Calculated properties

WC gives Li2TaNbO6 [R-3] a calculated band gap of 2.9 eV.
PET-MAD-S 1.6 (machine-learned potential) gives Mg2Zn3S4Se [R3m] a lowest zone-center optical phonon frequency (negative if imaginary) of 39.48 cm⁻¹.
MACE-MPA-0 (machine-learned potential) predicts that KLa2TaO6 [P21/c] (remark: doubtful) has an average volume per atom of 17 Å³/atom.
HSE06 predicts that cubic SrTiO3 [Pm-3m] ((001)-plane biaxial strain: -0.5%) has a calculated lowest direct bandgap of 3.640 eV. When unstrained SrTiO3 (cubic perovskite, Pm-3m) is measured, the smallest direct gap is 3.75 eV (Γ-Γ).
PBEsol+D3(BJ) gives beta-GaS [P63/mmc] (+3% biaxial strain in the (0001) plane, other dimensions held) a total energy per atom referenced to zero strain of 15.62 meV/atom and a mean in-plane stress (negative in compression) of 4.023 GPa.
PBEsol predicts that Sc2AlGaN4 [P3m1] has an electron effective mass of 0.29 m₀.
LDA gives Bi2NiAlO6 [R3] (remark: doubtful: it includes the strain energy of another functional's geometry) a formation enthalpy of -1.6 eV atom⁻¹.
PBE predicts that Ta2O5 [Cmmm] (uniaxial strain ∥ [001]: -1.5%) has an average volume per atom of 14 Å³/atom. Experimentally, unstrained Ta2O5 (Pmmm) has a volume of 12.73 Å³/atom (diffraction).
PBE gives HfTa2NbO8 [Imm2] a formation enthalpy of -2.8 eV atom⁻¹.
PBE predicts that KLaSn2O6 [P4/mmm] ((001)-plane biaxial strain: +0.5%) has a calculated band gap of 1.1 eV.
CHGNet 0.3.0 (machine-learned potential) gives PtNi3Si4 [Pm] (uniaxial strain ∥ [010]: +3%) an average volume per atom of 13 Å³/atom.
PBEsol gives Cu3NbS4 [P-43m] (same cell size and shape as Cu3VS4) a static dielectric constant ε0 of 8.
PBEsol predicts that ScAlO3 [R32] has a ρ_calc of 3.965 g/cm^3, an average nearest-neighbor distance ⟨dNN⟩ of 1.956 Å, a lattice parameter along the a axis of 5.064 Å, a lattice parameter c of 13.57 Å and a minimum Al–neighbor distance d_min of 1.911 Å. Experimentally, ScAlO3 (perovskite, Pnma) has a density of 4.28 g/cm³.
rev-vdW-DF2 gives Ni2AuGe [Fm-3m] (pressure: 3 GPa) a density of electronic states g(E) within roughly 0.2 eV on either side of the Fermi level of 0.604 states/eV per atom and a ⟨vF⟩ of 5.675 10⁵ m/s.
PBEsol predicts that PbSrTi2O6 [Fm-3m] has a Poisson's ratio (Hill) of 0.260, a longitudinal wave speed cL in a polycrystal of 6.991 km/s, a transverse acoustic velocity vT in polycrystalline form of 3.982 km/s and a Debye temperature from elastic constants of 576.4 K.
r2SCAN predicts that wurtzite BAs has an average volume per atom of 14 Å³/atom. As measured, BAs (F-43m) has a volume of 13.63 Å³/atom (diffraction).